Computed values

According to PET-MAD-S 1.6 (machine-learned potential), GaAlN2 (space group P3m1, trigonal) (+2% uniaxial strain along [11-20]) has a volume of 11 Å³ per atom. At the PET-MAD-S 1.6 (machine-learned potential) level, NbVSi2 (space group Immm, orthorhombic) (remark: without LO-TO splitting) shows a highest zone-center phonon of 391 cm⁻¹. According to PET-OMat-S (machine-learned potential), tetragonal ZrO2 (+3% shear strain between [001] and [100]) has an energy relative to the unstrained cell of 0.539 meV/atom and a shear stress of 0.496 GPa. According to SevenNet-0 (machine-learned potential), FeCoGa2 (space group Pmc2_1, orthorhombic) has a lowest optical phonon at the zone centre (negative if imaginary) of 66.09 cm⁻¹. Experimentally, CoPd (phase not stated) has an ordered moment of 2 μB (for Co, neutron diffraction). At the SCAN level, CoPd (space group P4/mmm, tetragonal) shows a density of states within about 0.2 eV of the Fermi level of 0.774 states/eV per atom, a spin polarisation near the Fermi level of -64.91 % and a largest spin moment on one atom of 2.106 μB. At the PBEsol level, BaGa2ZrO6 (space group P4/mmm, tetragonal) shows a hole mass (harmonic mean over directions) of 1.122 m_e. According to PBE, PdCo3GeSi3 (space group R3) has a computed band gap of 0.0 eV. As measured, unstrained SrRuO3 (Pnma) has a volume of 12.08 Å³/atom (diffraction). According to PBE, SrRuO3 (space group C2/m, monoclinic) (-1% biaxial strain in the (100) plane) has a volume of 13 Å³ per atom. At the LDA level, Sn5Se2Te3 (space group R-3m, rhombohedral) shows a formation energy of -0.3 eV per atom. At the PBE level, Ta2NbN3 (space group Imm2, orthorhombic) (+1.2% biaxial strain in the (001) plane) shows a density of states within about 0.4 eV of the Fermi level of 0.126 states/eV per atom. At the BLYP level, InAl3P2As2 (space group Pmm2, orthorhombic) (at 1.5 GPa) shows a volume of 24 Å³ per atom. According to r2SCAN, TlAlF4 (space group I4/mcm) has a formation energy of -3.3 eV per atom. At the MACE-MPA-0+D3(BJ) (machine-learned potential) level, KLiNb2O6 (space group R3, rhombohedral) shows an elastic constant C11 of 123.9 GPa, an elastic constant C12 of 20.87 GPa, an elastic constant C13 of 34.67 GPa, an elastic constant C33 of 183.8 GPa and an elastic constant C44 of -12.32 GPa. According to WC, TiNbMoSi6 (space group P2, monoclinic) (+2.4% biaxial strain in the (001) plane) has a computed band gap of 0.0 eV. At the PBEsol level, Sn2Si3CGe4 (space group R3m, rhombohedral) (+3% biaxial strain in the (0001) plane) shows a density of states within about 0.2 eV of the Fermi level of 0.092 states/eV per atom, an energy relative to the unstrained cell of 19.14 meV/atom and a mean in-plane stress, positive in tension of 4.492 GPa. According to PET-OMat-S (machine-learned potential), RbPbI2Br (space group Pmmm, orthorhombic) (at 1.5 GPa, started as P21/m) has an enthalpy relative to the Pmmm structure of 0.000 meV/atom.